Simulation summary

With PET-MAD-S 1.6+D3(BJ) (machine-learned potential), we obtain for Sb2Se3 (space group Pnma) (+1.5% biaxial strain in the (100) plane) a mean atomic volume of 28.3 Å3/atom. Experimentally, unstrained Sb2Se3 (Pnma) has a volume of 26.92 Å³/atom (diffraction). With CHGNet 0.3.0+D3(BJ) (machine-learned potential), we obtain for Al2Ga3As3Sb2 (space group I-4m2) (at 1.5 gigapascals) a mean atomic volume of 24.0 Å3/atom. Calculations on SnGeO4 (space group I4_1md) (+3% (001) biaxial strain) with PET-MAD-S 1.6 (machine-learned potential) yield a mean atomic volume of 11.2 Å3/atom. Calculations on MoW (space group Cmmm) with DFT (r2SCAN) yield a mean atomic volume of 15.8 Å3/atom.